Benchmark for AlB2-type TiB2 (P6/mmm)

C13: measured: 93 GPa (single crystal, dynamic resonance) | calculated: LDA 121 GPa; r²SCANh 108 GPa; r²SCAN+rVV10 108 GPa; HSE06 102.9 GPa; PBE0 110 GPa; PBEsol 110.5 GPa; PBE 102.5 GPa; LAK 104 GPa; r2SCAN 102.5 GPa; PBE+D3 113 GPa; rVV10 107 GPa; HSEsol 115 GPa; BEEF-vdW 108 GPa; PET-OMat-S (machine-learned potential) 98.97 GPa
Poisson's ratio: measured: 0.11 (298 K); 0.1144 (ceramic, hot pressed, 98.9% TiB2, 1% void fraction); 0.111 (single crystal, 300 K, rectangular parallelepiped resonance); 0.1063 | calculated: r2SCAN 0.117; BEEF-vdW 0.122; HSEsol 0.119; r²SCAN0 0.12; vdW-DF-cx 0.122; BLYP 0.13; LDA 0.125; PET-OMat-S (machine-learned potential) 0.126; PET-OMAD-S (machine-learned potential) 0.118; PBE0 0.121; HSE06 0.114; revPBE 0.121; PBEsol 0.119; PBE 0.12
Cohesive energy: measured: 445 kcal/mol, or 6.43 eV per atom (derived from the formation enthalpy) | calculated: r²SCAN+rVV10 6.97 eV/atom; RPA, on the r²SCAN structure 6.31 eV/atom; PBE 6.99 eV/atom; r2SCAN 6.8 eV/atom
Lattice thermal conductivity at 300 K: measured: 64.4 W/(m K) (thermal conductivity, AlB2 type); 65 W/(m K) (thermal conductivity, ceramic, 300 K); 64 W/(m K) (thermal conductivity, ceramic, monolithic, hot pressed, approximate value) | calculated: r2SCAN 140 W/(m K)
Lattice constant a: measured: 3.028 Å; 3.03 Å (hexagonal); 3.03 Å; 3.029 Å (diffraction) | calculated: BLYP 3.043 Å; LDA 2.994 Å; LAK 3.034 Å; r²SCAN+D3 3.012 Å; PBEsol 3.018 Å; PBE0 3.012 Å; HSE06 3.014 Å; r2SCAN 3.025 Å; B3LYP 3.021 Å; r²SCAN-L 3.023 Å; PBE 3.032 Å; r²SCAN0 3.01 Å; RPBE 3.049 Å; r²SCANh 3.018 Å
Bulk modulus: measured: 256 GPa (hexagonal, from single-crystal elastic constants) | calculated: PBE0 276 GPa; LDA 280 GPa; PBE 253 GPa; BLYP 235 GPa; AM05 268 GPa; vdW-DF-cx 259 GPa; r2SCAN 261 GPa; HSE06+D3 293 GPa; HSE06 274 GPa; r²SCANh 269 GPa; PET-OMat, Reuss's bound at 300 K, on a structure that the potential relaxed and DFT didn't 240 GPa; PBEsol 265.6 GPa; optB88-vdW 251 GPa; r²SCAN+rVV10 264 GPa